DFT (LDA) run on HgTe4Zn3 (space group Amm2, #38), -2% [010] uniaxial strain finished: directional harmonic mean hole mass ⟨1/m_h*⟩⁻¹ = 0.137 mₑ, E_strain = 2.317 meV per atom, longitudinal stress in uniaxial tension (+) or compression (−) = -1.289 GPa
DFT (PBEsol) run on CuAu-ordered AlGaN2 finished: directional harmonic mean hole mass ⟨1/m_h*⟩⁻¹ = 0.512 mₑ
LAK run on Br6K3Mo (space group Fm-3m, #225) finished: directional harmonic mean hole mass ⟨1/m_h*⟩⁻¹ = 2.355 mₑ, largest local magnetic moment (spin contribution) = 2.536 μ_B
vdW-DF run on WMoS4 (space group P-6m2), +2.4% biaxial strain in the (0001) plane, other dimensions held finished: directional harmonic mean hole mass ⟨1/m_h*⟩⁻¹ = 0.788 mₑ, E_strain = 17.34 meV per atom, mean in-plane stress (negative in compression) = 5.576 GPa
DFT (PBEsol) run on NbO6ScSr2 (space group P4/mmm, #123) (remark: doubtful) finished: directional harmonic mean hole mass ⟨1/m_h*⟩⁻¹ = 1.525 mₑ
mBJ run on Ba2O9PbSn3 (space group P4/mmm, #123) (remark: doubtful) finished: directional harmonic mean hole mass ⟨1/m_h*⟩⁻¹ = 1.816 mₑ
PW91 run on AlB3P4 (space group P-43m) finished: directional harmonic mean hole mass ⟨1/m_h*⟩⁻¹ = 0.301 mₑ
PBE+D3 run on GaInS2 (space group R3m, #160) finished: directional harmonic mean hole mass ⟨1/m_h*⟩⁻¹ = 0.292 mₑ, polycrystalline shear modulus in the Voigt-Reuss-Hill approximation = 18.48 GPa, E_Hill = 46.30 GPa, single-crystal elastic constant C11 = 84.31 GPa, single-crystal elastic constant C12 = 25.04 GPa
DFT (r2SCAN) run on O6Pb2SnTi (space group P4/mmm, #123) finished: directional harmonic mean hole mass ⟨1/m_h*⟩⁻¹ = 0.511 mₑ
DFT (r2SCAN) run on BiKO6Zr2 (space group Amm2, #38) finished: directional harmonic mean hole mass ⟨1/m_h*⟩⁻¹ = 1.830 mₑ
SCAN run on Nb2O9Pb4 (space group P-3m1, #164), under 2 GPa finished: directional harmonic mean hole mass ⟨1/m_h*⟩⁻¹ = 1.588 mₑ
mBJ run on S6SeZn7 (space group Imm2, #44) finished: directional harmonic mean hole mass ⟨1/m_h*⟩⁻¹ = 0.619 mₑ
revPBE+D3 run on Al2AsP (space group R3m, #160) finished: directional harmonic mean hole mass ⟨1/m_h*⟩⁻¹ = 0.282 mₑ
DFT (PBEsol) run on CdMnSe2 (space group Pm, #6), (100)-plane biaxial strain: +2% (remark: doubtful) finished: directional harmonic mean hole mass ⟨1/m_h*⟩⁻¹ = 0.368 mₑ
DFT (PBE) run on CdS2Zn (space group P3m1, #156), (0001) plane strained biaxially by +4.5%, remaining dimensions unchanged finished: directional harmonic mean hole mass ⟨1/m_h*⟩⁻¹ = 0.354 mₑ, E_strain = 33.25 meV per atom, mean in-plane stress (negative in compression) = 4.912 GPa
PBE+D3(BJ) run on CuAlO2 (space group R3m), at 4.5 GPa (remark: doubtful) finished: directional harmonic mean hole mass ⟨1/m_h*⟩⁻¹ = 2.165 mₑ; vs observed: CuAlO2 (delafossite 3R, R-3m) at ambient pressure: hole mass 0.9 m_e (single crystal, in the basal plane, 300 K, ARPES)
PBE+D3(BJ) run on Br7ITaY (space group P1, #1) (remark: doubtful) finished: directional harmonic mean hole mass ⟨1/m_h*⟩⁻¹ = 1.343 mₑ
revPBE run on CsRbF2 (space group P4/mmm) (remark: doubtful) finished: directional harmonic mean hole mass ⟨1/m_h*⟩⁻¹ = 1.719 mₑ
DFT (PBEsol) run on YSc2AlN4 (space group C2), +1.5% biaxial strain in the (100) plane (remark: doubtful: the gap is so narrow that the bands may be inverted) finished: directional harmonic mean hole mass ⟨1/m_h*⟩⁻¹ = 0.308 mₑ
DFT (PBEsol) run on MgO8Zn7 (space group Pm, #6), -1.5% [001] uniaxial strain, lateral dimensions fixed finished: directional harmonic mean hole mass ⟨1/m_h*⟩⁻¹ = 0.521 mₑ
DFT (PBEsol) run on Al2BaHfO6 (space group R32, #155) finished: directional harmonic mean hole mass ⟨1/m_h*⟩⁻¹ = 1.088 mₑ
DFT (PBEsol) run on α-N4Si3, (0001)-plane biaxial strain: -1% finished: directional harmonic mean hole mass ⟨1/m_h*⟩⁻¹ = 1.436 mₑ
r²SCAN+D4 run on alpha-HgI2 (space group P4_2/nmc, #137) finished: directional harmonic mean hole mass ⟨1/m_h*⟩⁻¹ = 0.504 mₑ; vs observed: HgI2 (phase not stated): hole mass 1.03 m_e (single crystal, in the basal plane, 1.2 K, cyclotron resonance)
revPBE run on cubic BaO3Zr, -1.2% [111] uniaxial strain finished: directional harmonic mean hole mass ⟨1/m_h*⟩⁻¹ = 1.268 mₑ, E_strain = 1.465 meV per atom, longitudinal stress in uniaxial tension (+) or compression (−) = -2.580 GPa
DFT (LDA) run on O4Sn3Zn (space group P4mm, #99), under 0.5 GPa finished: directional harmonic mean hole mass ⟨1/m_h*⟩⁻¹ = 0.908 mₑ
DFT (PBEsol) run on BrCsGeI2 (space group Pmmm, #47), +2% [100] uniaxial strain finished: directional harmonic mean hole mass ⟨1/m_h*⟩⁻¹ = 0.307 mₑ, E_strain = 1.227 meV per atom, longitudinal stress in uniaxial tension (+) or compression (−) = 0.534 GPa
revPBE run on AlGaInP3 (space group Imm2, #44), (001) plane strained biaxially by +3%, remaining dimensions unchanged finished: directional harmonic mean hole mass ⟨1/m_h*⟩⁻¹ = 0.198 mₑ, E_strain = 18.71 meV per atom, mean in-plane stress (negative in compression) = 4.157 GPa
DFT (LDA) run on O2SnZn (space group P4mm, #99) finished: directional harmonic mean hole mass ⟨1/m_h*⟩⁻¹ = 0.955 mₑ
DFT (LDA) run on ClGe2N (space group Pmn2_1, #31) finished: directional harmonic mean hole mass ⟨1/m_h*⟩⁻¹ = 0.729 mₑ
DFT (PBE) run on Li2ZnSnSe4 (space group I-4), +1% biaxial strain in the (001) plane finished: directional harmonic mean hole mass ⟨1/m_h*⟩⁻¹ = 0.432 mₑ, E_strain = 0.474 meV per atom, mean in-plane stress (negative in compression) = 0.330 GPa
DFT (LDA) run on In2Al3As5 (space group R3m) finished: directional harmonic mean hole mass ⟨1/m_h*⟩⁻¹ = 0.133 mₑ
DFT (PBEsol) run on KLiNb2O6 (space group C2, #5), (001)-plane biaxial strain: +2.4% (remark: doubtful) finished: directional harmonic mean hole mass ⟨1/m_h*⟩⁻¹ = 1.918 mₑ